Task: estimate the LDA result for a two-dimensional (2D) nanosheet of MoReS<sub>4</sub> (+1% uniaxial strain along a shortest lattice vector).
Answer: electronic density of states near the Fermi level (within about 0.2 eV) 0.532 states/eV per atom

Task: estimate the PBEsol result for ordered Zr<sub>0.5</sub>Ti<sub>0.5</sub>Si (Pmmm) (at 4 GPa).
Answer: a 3.740 angstrom, b-axis lattice constant 3.841 angstrom, lattice constant c 4.280 angstrom, theoretical density 5.275 g cm⁻³, average nearest-neighbor distance ⟨d<sub>NN</sub>⟩ 2.680 angstrom and minimum first-shell distance around Zr 2.680 angstrom

Q: What does PBEsol give for Mn<sub>3</sub>NiC (P4/mmm) (remark: doubtful)?
A: The theoretical energy gap is 0.00 eV.

Q: What does PET-MAD-S 1.6+D3(BJ) (machine-learned potential) give for silver vanadium trioxide (Fd-3m) (on the lattice of AgSbO3)?
A: The longitudinal sound velocity v<sub>l</sub> (polycrystalline) is 4.860 km/s, the polycrystalline transverse sound velocity is 1.954 km/s and the θ<sub>D</sub> from elastic constants is 276.4 K.

Task: estimate the PBE result for Sb8Se3Te (P3m1) (remark: doubtful).
Answer: electronic density of states near the Fermi level (within about 0.4 eV) 0.463 states/eV per atom

Task: estimate the PBEsol result for PtAgCu<sub>2</sub> (P2/m).
Answer: a 4.503 angstrom, b-axis lattice constant 2.764 angstrom, lattice constant c 4.735 angstrom, theoretical density 12.91 g cm⁻³, average nearest-neighbor distance ⟨d<sub>NN</sub>⟩ 2.642 angstrom and conventional-cell β 110.1 degrees

Q: What does PBE give for RbSr<sub>2</sub>AsI<sub>2</sub> (P-6m2)?
A: The single-crystal elastic constant C13 is 9.61 GPa, the single-crystal elastic constant C33 is 45.00 GPa and the single-crystal elastic constant C44 is 11.54 GPa.

Q: What does PET-OMat-S (machine-learned potential) give for TiWRu2N2 (P4mm)?
A: The formation energy per atom is 0.13 eV per atom.

Q: What does MACE-MPA-0 (machine-learned potential) give for Ca<sub>2</sub>TiSnO<sub>6</sub> (P4/mmm) (remark: without LO-TO splitting)?
A: The highest optical phonon frequency at Γ is 792 cm⁻¹.

Q: What does PBE give for TiNbGe<sub>2</sub>Si<sub>2</sub> (F222) (remark: doubtful: it includes the strain energy of another functional's geometry)?
A: The formation energy per atom is -0.44 eV per atom.

Q: What does HSE06@PBE give for Na2TaNbO6 (Pm)?
A: The theoretical energy gap is 4.03 eV.

Q: What does PBE+U give for Li<sub>5</sub>Ca<sub>2</sub>Eu<sub>2</sub>As<sub>5</sub> (Cmcm)?
A: The formation energy per atom is -0.85 eV per atom.

Q: What does LDA give for LaBiAl<sub>2</sub>O<sub>6</sub> (R32)?
A: The directional harmonic mean hole mass ⟨1/m<sub>h</sub>*⟩⁻¹ is 1.832 mₑ.

Task: estimate the PBEsol result for Au<sub>2</sub>Ag<sub>3</sub>In<sub>3</sub> (Pmm2) (-3% uniaxial strain along [100]).
Answer: longest In bond length in the first coordination shell 3.140 angstrom and mean lateral strain ε<sub>lat</sub> 1.309 %

Task: estimate the PBEsol result for In<sub>6</sub>Sn (C2/m).
Answer: formation energy per atom 0.00 eV per atom

Q: What does r2SCAN+SOC give for InAlNSb (P3m1) (+1% uniaxial strain along [0001])?
A: The electronic density of states near the Fermi level (within about 0.2 eV) is 0.173 states/eV per atom, the E(ε) − E(0) is 1.012 meV per atom and the σ (uniaxial, tension positive) is 1.323 GPa.

Task: estimate the WC result for elemental magnesium (I4/mmm) (remark: doubtful).
Answer: Fermi velocity averaged over the Fermi surface 10.42 10⁵ m/s

Task: estimate the rev-vdW-DF2 result for Sn<sub>6</sub>SiC<sub>3</sub> (R3m).
Answer: electronic density of states near the Fermi level (within about 0.2 eV) 0.402 states/eV per atom

Q: What does r2SCAN give for cubic calcium ruthenium trioxide (on the lattice of SrRuO3)?
A: The electronic density of states near the Fermi level (within about 0.2 eV) is 0.226 states/eV per atom, the spin polarization P close to the Fermi level is -69.61 % and the max. atomic spin moment m<sub>s</sub> is 1.156 μB.

Task: estimate the PBE result for Zn3SSeTe (P3m1, No. 156) ((11-20) biaxial strain, ε_∥ = +3%, ε_⊥ = 0).
Answer: mean in-plane normal stress in the tension-positive convention 3.417 GPa

Task: estimate the LDA result for defect chalcopyrite zinc aluminum selenide (-1% uniaxial strain along [001]).
Answer: CBM effective mass 0.17 mₑ

Measurements on TaC (B1, Fm-3m) find a shear modulus of 220 GPa (300 K). Measurements on TaC (Fm-3m) find a Young's modulus of 550 GPa.
Task: estimate the PBE result for tantalum(IV) carbide (P-62m).
Answer: electronic density of states near the Fermi level (within about 0.2 eV) 0.636 states/eV per atom, modulus of rigidity (Hill average) 65.80 GPa, Young's modulus E in the Hill approximation 182.2 GPa, single-crystal elastic constant C11 288.7 GPa, single-crystal elastic constant C12 241.5 GPa and single-crystal elastic constant C13 209.8 GPa

Task: estimate the LDA result for In2AsSb (R3m).
Answer: V/N 30.6 Å^3/atom

Task: estimate the SevenNet-0 (machine-learned potential) result for MoFeCo<sub>2</sub>P<sub>2</sub> (P-62m) (+3% uniaxial strain along [0001]).
Answer: V/N 11.7 Å^3/atom

Q: What does r2SCAN give for a two-dimensional (2D) nanosheet of MnFeP<sub>2</sub>Te<sub>6</sub>?
A: The max. atomic spin moment m<sub>s</sub> is 4.191 μB.

Q: What does WC give for Co<sub>3</sub>NiSi<sub>8</sub> (Cmmm)?
A: The electronic density of states near the Fermi level (within about 0.4 eV) is 0.282 states/eV per atom.

Task: estimate the r2SCAN result for Ti<sub>2</sub>CuAl<sub>3</sub> (Cm) (+1.5% biaxial strain in the (010) plane).
Answer: longest Ti bond length in the first coordination shell 3.012 angstrom and perpendicular strain ε<sub>⊥</sub> along the (010) normal -1.573 %

Task: estimate the r2SCAN result for TaWMoN3 (Amm2).
Answer: theoretical density 13.37 g cm⁻³, average nearest-neighbor distance ⟨d<sub>NN</sub>⟩ 2.184 angstrom, a 2.878 angstrom, b-axis lattice constant 2.888 angstrom, lattice constant c 15.02 angstrom and average of the 6 shortest interatomic distances from the N site 2.203 angstrom

As measured, SiC (R3m) has a volume of 10.33 Å³/atom (diffraction).
Task: estimate the GFN1-xTB (tight binding) result for carborundum (R-3m).
Answer: V/N 11.7 Å^3/atom

Task: estimate the HSE06@PBE result for HgBe<sub>3</sub>S<sub>2</sub>Se<sub>2</sub> (Pmm2) (+2% biaxial strain in the (010) plane).
Answer: theoretical energy gap 2.32 eV

Task: estimate the LDA result for ScBi<sub>2</sub>AlO<sub>6</sub> (P-6m2).
Answer: V/N 13.4 Å^3/atom

Task: estimate the PBEsol result for Cs<sub>2</sub>HfS<sub>3</sub> (P2<sub>1</sub>/m).
Answer: CBM effective mass 0.70 mₑ